First-principles data

Task: estimate the AM05 result for AgAuCu<sub>3</sub>In (P-3m1) (P-3m1 configuration, 100% heteroatomic pairs).
Answer: mean density of states in a window of roughly ±0.4 eV centred on E<sub>F</sub> 0.293 states/eV per atom

Q: What does MACE-MPA-0 (machine-learned potential) give for cadmium zirconate (R-3c)?
A: The heat of formation is -2.54 eV/atom.

Q: What does PET-MAD-S 1.6 (machine-learned potential) give for SnSi4 (I-4m2) (+1% biaxial strain in the (001) plane)?
A: The ΔE vs. the undeformed cell is 1.695 meV/atom and the mean in-plane stress (negative in compression) is 1.197 GPa.

Task: estimate the SevenNet-0 (machine-learned potential) result for Y<sub>2</sub>Pt<sub>4</sub>ZnGa<sub>3</sub> (P-4m2) (under uniaxial strain of -3.6% in the [110] direction).
Answer: V/N 18.5 Å3/atom

Q: What does PBEsol give for Au<sub>2</sub>GaGe<sub>2</sub> (Cmc2<sub>1</sub>) (in the Au<sub>2</sub>GaSn<sub>2</sub> lattice)?
A: The Debye temperature Θ<sub>D</sub> from the average sound velocity is 170.7 K.

Q: What does r2SCAN+rVV10 give for Ge<sub>2</sub>Sb<sub>2</sub>Se<sub>5</sub> (P-3m1) (P-3m1 configuration, 29% heteroatomic pairs)?
A: The calculated E<sub>g</sub> is 0.30 eV.

Task: estimate the PBEsol result for nickeline (NiAs) (P63/mmc) (+3% biaxial strain in the (10-10) plane).
Answer: lowest optical-branch frequency at the BZ center (negative for an imaginary mode) 107.1 cm-1

Q: What does revTPSS give for an atomically thin sheet of Sb4SSeTe4 (remark: doubtful)?
A: The ionisation energy is 4.98 eV.

Q: What does PBEsol give for DyLi2Pb (Fm-3m) (constrained to the DyPd2Pb lattice)?
A: The average Fermi velocity is 0.777 10⁵ m/s, the spin polarization near the Fermi level is -83.91 %, the modulus of rigidity (Hill average) is 33.25 GPa, the Young's modulus E in the Hill approximation is 79.99 GPa, the elastic stiffness constant C<sub>11</sub> is 85.14 GPa and the elastic stiffness constant C<sub>12</sub> is 24.75 GPa.

Q: What does PET-OMAD-S (machine-learned potential) give for Cu<sub>7</sub>Tl (Fm-3m)?
A: The modulus of rigidity (Hill average) is 46.31 GPa, the Young's modulus E in the Hill approximation is 125.3 GPa, the elastic stiffness constant C<sub>11</sub> is 172.9 GPa, the elastic stiffness constant C<sub>12</sub> is 127.3 GPa, the elastic stiffness constant C<sub>44</sub> is 74.11 GPa and the VRH Poisson's ratio is 0.353.

Q: What does PBEsol give for Ba2AgLiTe2F2 (P-4m2) (+2.25% shear strain between [001] and [100])?
A: The energy at which optical absorption first reaches 10 per micrometre is 2.826 eV, the reflectance at 589 nm is 24.17 %, the refractive index at 589 nm is 2.933, the extinction coefficient k at 589 nm is 0.040, the refractive index at 193 nm is 1.231 and the extinction coefficient k at 193 nm is 1.331.

Task: estimate the HSE12s result for PtPdV<sub>6</sub>Si<sub>4</sub> (Pm) (under uniaxial strain of -1% in the [010] direction).
Answer: mean density of states in a window of roughly ±0.4 eV centred on E<sub>F</sub> 0.427 states/eV per atom

Task: estimate the MACE-MPA-0 (machine-learned potential) result for CuNi2In2 (P-3m1).
Answer: elastic stiffness constant C<sub>44</sub> 45.03 GPa, VRH Poisson's ratio 0.356, v<sub>L</sub> (polycrystal) 4.074 km/s, v<sub>t</sub> (polycrystal) 1.924 km/s and Debye temperature Θ<sub>D</sub> from the average sound velocity 253.6 K

Q: What does r2SCAN+SOC give for Hf<sub>2</sub>NbMn<sub>3</sub> (R-3m)?
A: The calculated E<sub>g</sub> is 0.00 eV.

Q: What does PBEsol give for niobium monosulfide (P6<sub>3</sub>/mmc) (initialized in the wurtzite phase)?
A: The calculated E<sub>g</sub> is 0.00 eV.

Task: estimate the r²SCAN result for Fe<sub>4</sub>IrCoSi<sub>2</sub> (P-4m2).
Answer: heat of formation -0.34 eV/atom

Q: What does PBEsol give for Pb<sub>2</sub>Zn<sub>2</sub>Se<sub>3</sub>Te (C2) (remark: doubtful)?
A: The hole effective mass (harmonic mean over directions) is 0.578 m_e.

Q: What does MACE-MPA-0 (machine-learned potential) give for ZrNb2Mn3 (I4/mmm)?
A: The modulus of rigidity (Hill average) is 72.65 GPa, the Young's modulus E in the Hill approximation is 193.2 GPa, the elastic stiffness constant C<sub>11</sub> is 280.3 GPa, the elastic stiffness constant C<sub>12</sub> is 169.8 GPa, the elastic stiffness constant C<sub>13</sub> is 117.9 GPa and the elastic stiffness constant C<sub>33</sub> is 332.1 GPa.

Task: estimate the optB88-vdW result for LaCu<sub>6</sub>As<sub>2</sub> (P4/mmm).
Answer: mean density of states in a window of roughly ±0.2 eV centred on E<sub>F</sub> 0.341 states/eV per atom

Q: What does r²SCAN give for TiW<sub>2</sub>CrN<sub>4</sub> (P3m1)?
A: The lattice constant a is 2.838 Å, the unit-cell edge length c is 22.06 Å, the theoretical density is 11.30 g/cm^3, the mean distance to the closest neighbouring atom is 2.122 Å, the shortest Cr–X distance (X in the first shell) is 2.036 Å and the maximum first-shell Cr–neighbour separation r<sub>max</sub> is 2.124 Å.

Q: What does DD-PBE0 give for Bi<sub>2</sub>OS<sub>2</sub> (P4/nmm)?
A: The calculated E<sub>g</sub> is 1.20 eV.
When Bi2OS2 (P4/nmm) is measured, the optical gap is 0.99 eV (from a Tauc plot that assumes a direct transition, at an unstated temperature, by diffuse reflectance, on a powder).

Q: What does LDA give for Hf<sub>4</sub>Cr<sub>2</sub>IrRh (P4/mmm)?
A: The total magnetic moment per atom is 0.00 μB/atom.

Q: What does PBEsol+U give for MnGa2Se4 (I-4) (spins up-up-down-down)?
A: The highest spin moment of any atom is 4.346 Bohr magnetons and the E − E(FM start) is -1.889 meV per Mn atom.
In the lab, MnGa2Se4 (I-4) shows an ordered moment of 4.8 μB (for Mn, neutron powder diffraction at 4.2 and 3 K).

Q: What does r2SCAN+rVV10 give for SnPtSe<sub>4</sub> (C2/m)?
A: The heat of formation is -0.47 eV/atom.

Q: What does HSE12s give for Cs<sub>2</sub>CuNiCl<sub>6</sub> (P-3m1) (in the Rb<sub>2</sub>CuNiCl<sub>6</sub> lattice)?
A: The total magnetic moment per atom is 0.30 μB/atom.

Task: estimate the PET-OMAD-S (machine-learned potential) result for D022 niobium trialuminide ((110) biaxial strain, ε = +2%).
Answer: V/N 16.2 Å3/atom

Q: What does HSE06 give for WInO<sub>4</sub> (Cmmm) (under uniaxial strain of +1% in the [010] direction) (remark: doubtful: the k-mesh, or the interpolation on it, may be too coarse)?
A: The mean density of states in a window of roughly ±0.2 eV centred on E<sub>F</sub> is 0.056 states/eV per atom.

Q: What does LDA give for Fe2Ir2Co2GaSi (P-4m2)?
A: The mean density of states in a window of roughly ±0.2 eV centred on E<sub>F</sub> is 0.840 states/eV per atom, the spin polarization near the Fermi level is -31.93 %, the modulus of rigidity (Hill average) is 72.82 GPa, the Young's modulus E in the Hill approximation is 199.2 GPa, the elastic stiffness constant C<sub>11</sub> is 328.1 GPa and the elastic stiffness constant C<sub>12</sub> is 173.3 GPa.

Task: estimate the r2SCAN+D3(BJ) result for C<sub>9</sub>H<sub>5</sub>N (P-1) (external pressure of 1 GPa).
Answer: lattice constant a 3.630 Å, unit-cell parameter b 8.555 Å, unit-cell edge length c 10.08 Å, theoretical density 1.407 g/cm^3, mean distance to the closest neighbouring atom 1.147 Å and shortest H–X distance (X in the first shell) 1.080 Å

Q: What does SevenNet-l3i5 (machine-learned potential) give for Ga5N3P2 (R3m)?
A: The V/N is 15.1 Å3/atom.

Task: estimate the LDA result for dititanium carbide (P-3m1).
Answer: V/N 12.6 Å3/atom

Q: What does r²SCAN give for Cd<sub>5</sub>Zn<sub>2</sub>Se<sub>7</sub> (R3m)?
A: The V/N is 27.1 Å3/atom.